Computed values

Compound & Space group & Case & experiment & Theory & Remark & Result \\
\hline
KLaTi₂O₆ (potassium lanthanum titanium oxide) & P4/mmm & point defect Liᵢ⁰, 40-atom supercell, referenced to the pure elements & - & PBEsol & - & ΔE_f 0.6 eV \\
SrTa₄O₁₁ (strontium tantalum oxide) & P6₃22 & point defect Ir_Ta (site 2 of 2), site fraction 1/8 & - & r²SCAN+rVV10 & - & substitution energy 8.8 eV \\
AuCu₅Sn₆ intermetallic & P3̄1m & - & - & r2SCAN & - & V/N 19 Å^3/atom \\
CoCuAl₂ intermetallic & Fm3̄m & point defect Ni_Cu, site fraction 1/8 & - & r2SCAN & - & density of states within about 0.4 eV of the Fermi energy 0.512 states/eV per atom \\
Mo₂SSe₃ & P3m1 & point defect V_Se⁰ (site 3 of 3), 24-atom simulation cell & - & r²SCAN+D3(BJ) & - & mean outward relaxation of the nearest neighbours around the defect -0.040 Å; maximum atomic displacement in the host lattice 0.044 Å \\
CdS₄SeZn₄ & I4̄ & - & - & Stillinger-Weber (force field) & - & elastic stiffness coefficient c44 37.59 GPa; maximum phonon frequency at Γ (simulation cell) 451.3 1/cm; mixing enthalpy with respect to I4̄ Cd₅S₄Se and I4̄ Zn₅S₄Se 9.740 meV per atom; Poisson's ratio (Hill) 0.313; longitudinal sound speed in the polycrystalline material 5.146 km s⁻¹; transverse elastic wave velocity in the polycrystal 2.685 km s⁻¹ \\
TiNb₅Ta₂C₆ (titanium niobium tantalum carbide) & Amm2 & - & - & HSEsol & - & V/N 12 Å^3/atom \\
Sc₃CoGa₃Sn₂ intermetallic & P6̄2m & (101̄0)-oriented surface, 18.0 Å slab & - & r2SCAN & - & specific surface energy 0.9 J/m² \\
CrHfCN & P4/mmm & Si substituting for C, 1 in 8 & - & PBEsol & - & density of states within about 0.4 eV of the Fermi energy 0.436 states/eV per atom; total spin magnetic moment of the cell 0.000 μB; largest local spin magnetic moment μ_spin 2.264 μB \\
orthorhombic PtSi & - & - & volume = 14.95 Å³/atom (diffraction) & MACE-MPA-0 (machine-learned potential) & - & V/N 15 Å^3/atom \\
Fe₂Co₃ intermetallic & - & slab cut parallel to the (0001) plane, thickness ≈ 8 Å, indexed as {111} in the underlying cubic cell & - & optB88-vdW & - & net magnetization 2.1 μ_B/atom \\
GdBiO₄ (gadolinium bismuth oxide) & P2₁/c & (001)-oriented surface, 7.7 Å slab & - & r2SCAN & - & electron affinity χ 5.2 eV \\
K2IrF6 & P-3m1 & neutral H interstitial, 27-atom cell, from the pure elements & - & PBEsol & - & ΔE_f -0.4 eV \\
Y₃Co₂Zn intermetallic & P4/mmm & (110)-oriented surface, 4.7 Å slab & - & PET-OMat-S (machine-learned potential) & - & specific surface energy 0.9 J/m² \\
ScZrTaO₆ (scandium zirconium tantalum oxide) & P4₂nm & - & - & WC & doubtful: it includes the strain energy of another functional's geometry & formation energy per atom -3.4 eV per atom \\
MoNi₇ intermetallic & Fm3̄m & - & - & WC & - & density of states within about 0.4 eV of the Fermi energy 1.442 states/eV per atom; DOS spin polarization near E_F -12.09 %; largest local spin magnetic moment μ_spin 0.443 μB \\